Computed values

HSE06 predicts that ordered Mg₀.₅Cd₀.₅S₀.₅Te₀.₅ [Pmc2₁] has a length of lattice vector a of 4.371 angstrom, a length of lattice vector b of 7.488 angstrom, a unit-cell parameter c of 7.062 angstrom, a volumetric mass density of 4.258 g/cm³, a nearest-neighbor distance averaged over all atoms of 2.568 angstrom and a mean nearest-neighbour (NN) distance of cadmium for a coordination number of 4 of 2.714 angstrom.

r2SCAN gives a tantalum-on-zirconium substitution (Ta_Zr) (site 2 of 5) in ordered Hf₀.₃₇₅Zr₀.₆₂₅N [P3m1] (doped with 20% tantalum) a length of lattice vector a of 3.138 angstrom, a unit-cell parameter c of 21.92 angstrom, an average distance from the impurity site to the 6 nearest atoms of 2.232 angstrom and a relative change in mean atomic volume of -1.769 %.

r2SCAN gives a bismuth-on-hafnium substitution (Bi_Hf) in HfZr₄N₄ (hafnium zirconium nitride) [I4/m] (1/4 substitution) a length of lattice vector a of 7.276 angstrom, a unit-cell parameter c of 4.606 angstrom, an average distance from the impurity site to the 4 nearest atoms of 2.484 angstrom and a relative change in mean atomic volume of 1.594 %.

PBEsol gives an iron-on-cobalt substitution (Fe_Co) in CoAg₄Al₃ intermetallic [Pmm2] (1/4 substitution) a length of lattice vector a of 2.929 angstrom, a length of lattice vector b of 7.199 angstrom, a unit-cell parameter c of 5.780 angstrom, an average distance from the impurity site to the 4 nearest atoms of 2.551 angstrom and a relative change in mean atomic volume of 0.459 %.

r2SCAN gives B substituting for N (next to 3 Mo and 3 Ru) in TiMo2RuN4 [P-3m1] (1 in 16) a length of lattice vector a of 2.870 angstrom, a unit-cell parameter c of 11.15 angstrom, an average distance from the impurity site to the 6 nearest atoms of 2.165 angstrom and a relative change in mean atomic volume of 0.797 %.

r2SCAN gives Ba₂CoWO₆ (barium cobalt tungsten oxide) [Fm3̄m] a length of lattice vector a of 8.089 angstrom. In experiments on Ba2CoWO6 (Fm-3m), a = 8.106 Å (cubic double perovskite, rock-salt ordered, 300 K, neutron powder diffraction).

HSE06 gives In₂O₃ (indium oxide) [P6₃/mmc] a length of lattice vector a of 3.506 angstrom, a unit-cell parameter c of 12.54 angstrom, a volumetric mass density of 6.907 g/cm³, a nearest-neighbor distance averaged over all atoms of 2.123 angstrom and a mean nearest-neighbour (NN) distance of indium for a coordination number of 5 of 2.163 angstrom. In experiments on In2O3 (cubic, Ia-3), the density is 7.12 g/cm³.

r2SCAN+D3(BJ) gives ordered VSnS₂.₅Se₁.₅ [Pm] a length of lattice vector a of 6.358 angstrom, a length of lattice vector b of 3.512 angstrom and a unit-cell parameter c of 11.63 angstrom.